Simulation summary

Formula & Symmetry & System & Theory & Remark & Result & lab value \\
\hline
cubic rubidium manganese fluoride & - & - & PBEsol & - & bulk modulus 69 GPa & bulk modulus = 67.5 GPa (perovskite, 300 K, adiabatic, ultrasonic pulse) \\
CN$_{4}$Si$_{2}$ & Aea2 & biaxially strained by +2.4% in the (001) plane & PW91 & - & computed band gap 4.1 eV & - \\
AlN$_{2}$Y & P$\bar{6}$m2 & - & PBE0@PBE & - & computed smallest direct gap 2.260 eV & - \\
ordered Sc$_{0.6}$Al$_{0.4}$N & I4/mmm & - & r2SCAN & doubtful: it includes the strain energy of another functional's geometry & formation energy -1.8 eV/atom & - \\
In2SSeTe & R3m, No. 160 & - & optB88-vdW & - & formation energy -0.5 eV/atom & - \\
Al$_{3}$CoNi$_{2}$ & P2/m & - & LAK & doubtful: it includes the strain energy of another functional's geometry & energy relative to the P21/m order 3.987 meV/atom & - \\
ordered NiGe$_{0.25}$Si$_{0.75}$ & Pm & - & PBEsol & - & formation energy -0.5 eV/atom & - \\
nickel(II) titanate (NiTiO$_{3}$) & R3c & - & HSE06 & - & computed smallest direct gap 4.013 eV; largest spin moment on one atom 1.683 μB & NiTiO3 (R-3): ordered moment = 2.25 μB (powder, for Ni, neutron diffraction) \\